monoclinic LaPd2F8 (C2/m, monoclinic) by r²SCAN → largest spin moment within a sphere 0.36 μB
V2CSb (R-3m) by r²SCAN → largest spin moment within a sphere 0.69 μB
FrCoTiOF5 (Imma) by r2SCAN+U → largest spin moment within a sphere 2.63 μB, best other order less best altermagnet -0.4 meV per magnetic atom
Fe3At8 (C2/m) by r2SCAN+rVV10 → largest spin moment within a sphere 3.60 μB
Co3ZnAl4 (P4/mmm) by r²SCAN → largest spin moment within a sphere 0.85 μB
Li2WCl6 (R-3) by r2SCAN+U+rVV10 → largest spin moment within a sphere 1.27 μB
triclinic Ca2TiMoO6 (P-1, triclinic) by r2SCAN+U → largest spin moment within a sphere 1.06 μB
tetragonal NiPd2Cu3 (P4/mmm, tetragonal) by r²SCAN → largest spin moment within a sphere 0.59 μB
α-PbO2-type manganese difluoride by r2SCAN+U → largest spin moment within a sphere 4.23 μB, mean spin splitting in the top 1 eV of filled states 0.029 eV, mean spin splitting in the bottom 1 eV of empty states 0.012 eV, best other order less best altermagnet 4.8 meV per magnetic atom; vs expt.: MnF2 (P42/mnm): ordered moment 5.12 μB (for Mn, neutron powder diffraction)
orthorhombic vanadium(IV) selenide (Cmce, orthorhombic) by r2SCAN+rVV10 → largest spin moment within a sphere 1.05 μB, best other order less best altermagnet -1.0 meV per magnetic atom
orthorhombic Sr2CoPdAs4 (Amm2, orthorhombic) by r²SCAN → largest spin moment within a sphere 1.34 μB
tetragonal SrCuF4 (I41/a, tetragonal) by r2SCAN+U → largest spin moment within a sphere 0.80 μB
Cs3V4O8(TeO3)2Cl (Pnnm) by r2SCAN+U → largest spin moment within a sphere 0.67 μB, best other order less best altermagnet -4.1 meV per magnetic atom
monoclinic AgMgP2O7 (C2, monoclinic) by r²SCAN → largest spin moment within a sphere 0.48 μB
triclinic TiV5(PO4)6 (P1, triclinic) by r2SCAN+U → largest spin moment within a sphere 2.16 μB
tetragonal FeCoPt6 (P4/mmm, tetragonal) by r²SCAN → largest spin moment within a sphere 3.57 μB
tetragonal Ti2Cu2In (P4/mbm, tetragonal) by r²SCAN → largest spin moment within a sphere 0.47 μB, best other order less best altermagnet -3.6 meV per magnetic atom
orthorhombic La2MnO2Se2 (Cmc21, orthorhombic) by r²SCAN → largest spin moment within a sphere 4.23 μB, mean spin splitting in the top 1 eV of filled states 0.006 eV, mean spin splitting in the bottom 1 eV of empty states 0.004 eV, best other order less best altermagnet 0.0 meV per magnetic atom
monoclinic KPbMnCl5 (C2/c, monoclinic) by r2SCAN+U+rVV10 → largest spin moment within a sphere 4.34 μB
Zr2TiTe4 (C2/m) by r2SCAN+rVV10 → largest spin moment within a sphere 1.13 μB
Y2FeIr4P3 (P-4m2) by r²SCAN → largest spin moment within a sphere 2.74 μB
tetragonal Ti6CuGa (P4/mmm, tetragonal) by r²SCAN → largest spin moment within a sphere 0.66 μB
TaCrP (P-62m) by r²SCAN → largest spin moment within a sphere 1.69 μB
tetragonal VCo2Al3 (P4/mmm, tetragonal) by r²SCAN → largest spin moment within a sphere 1.69 μB